ZrCaN<sub>2</sub> (#166)
functional: DFT-r2SCAN
shear modulus: 133 GPa
Young's modulus: 319 GPa

HfNb5C6 (C2/m)
functional: DFT-r2SCAN
shear modulus: 210 GPa
Young's modulus: 512 GPa

MoN (#194)
functional: DFT-r2SCAN
shear modulus: 227 GPa
Young's modulus: 567 GPa
measured: MoN (P63mc): shear modulus 190 GPa (ultrasonic sound velocities)

ordered CdGe<sub>0.5</sub>Si<sub>0.5</sub>As<sub>2</sub> (#82)
functional: DFT-r2SCAN
shear modulus: 33 GPa
Young's modulus: 84 GPa

Co<sub>4</sub>Sc<sub>4</sub>Ge<sub>7</sub> (#139)
functional: DFT-r2SCAN
shear modulus: 87 GPa
Young's modulus: 212 GPa

AlNi<sub>2</sub>Ca (#51)
functional: DFT-r2SCAN
shear modulus: 37 GPa
Young's modulus: 95 GPa

Sr3Nb2O7 (Cmcm)
functional: DFT-r2SCAN
shear modulus: 72 GPa
Young's modulus: 187 GPa

Zn<sub>2</sub>Ti<sub>4</sub>O (#227)
functional: DFT-r2SCAN
shear modulus: 72 GPa
Young's modulus: 187 GPa

WTiC<sub>2</sub> (#166)
functional: DFT-r2SCAN
shear modulus: 230 GPa
Young's modulus: 557 GPa

Hf3ZrN4 (R-3m)
functional: DFT-r2SCAN
shear modulus: 165 GPa
Young's modulus: 413 GPa

NiZnAs<sub>2</sub>O<sub>7</sub> (#14)
functional: r²SCAN+U
shear modulus: 44 GPa
Young's modulus: 118 GPa

stannite CdAg<sub>2</sub>GeSe<sub>4</sub>
functional: DFT-r2SCAN
shear modulus: 14 GPa
Young's modulus: 39 GPa

Li<sub>2</sub>GeF<sub>6</sub> (#150)
functional: r²SCAN+rVV10
shear modulus: 31 GPa
Young's modulus: 78 GPa

ilmenite-type TiZnO<sub>3</sub> (#148)
functional: r²SCAN+rVV10
shear modulus: 66 GPa
Young's modulus: 179 GPa

Sr4Nb5O15 (C2/m)
functional: DFT-r2SCAN
shear modulus: 102 GPa
Young's modulus: 261 GPa

Na<sub>2</sub>CN<sub>2</sub> (#12)
functional: DFT-r2SCAN
shear modulus: 24 GPa
Young's modulus: 62 GPa

CaNiP₂O₇ (P-1)
functional: r²SCAN+U
shear modulus: 48 GPa
Young's modulus: 122 GPa

CoTaSi (#62)
functional: r²SCAN+rVV10
shear modulus: 154 GPa
Young's modulus: 385 GPa

ordered Hf<sub>0.5</sub>Ti<sub>0.5</sub>Se<sub>2</sub> (#10)
functional: r²SCAN+rVV10
shear modulus: 25 GPa
Young's modulus: 62 GPa

Zn<sub>3</sub>AuSr<sub>4</sub> (#123)
functional: DFT-r2SCAN
shear modulus: 19 GPa
Young's modulus: 47 GPa

MoHfSb<sub>4</sub> (#8)
functional: DFT (LDA)
shear modulus: 70 GPa
Young's modulus: 173 GPa

InAs<sub>2</sub>Se<sub>6</sub> (#15)
functional: r²SCAN+rVV10
shear modulus: 8 GPa
Young's modulus: 21 GPa

ordered CdTe<sub>0.75</sub>S<sub>0.25</sub> (#31)
functional: r²SCAN+rVV10
shear modulus: 14 GPa
Young's modulus: 38 GPa

Y4BiTe3 (I4/mmm)
functional: r²SCAN+D4
shear modulus: 31 GPa
Young's modulus: 80 GPa